Simulation summary

We ran r2SCAN on SrO2 (space group I4/mmm) (window: 60 400) and found that its dominant Raman peak position (60–400 cm⁻¹ window) is 114 cm-1, its scattering efficiency S of the strongest band at Raman shifts from 60 to 400 cm⁻¹ is 195.3 10⁻⁹ per cm and steradian, its Raman efficiency summed over all non-longitudinal modes between 60 and 400 cm⁻¹ is 195.3 10⁻⁹ per cm and steradian, its area of the strongest Raman peak at 60–400 cm⁻¹ normalized to the total area above 50 cm⁻¹ (LO phonons omitted) is 59 % and its highest zone-centre vibrational wavenumber excluding the longitudinal-optical (LO) shift is 928 cm-1. In the lab, SrO2 (I4/mmm) shows a highest zone-centre phonon of 865 cm⁻¹ (powder, Raman).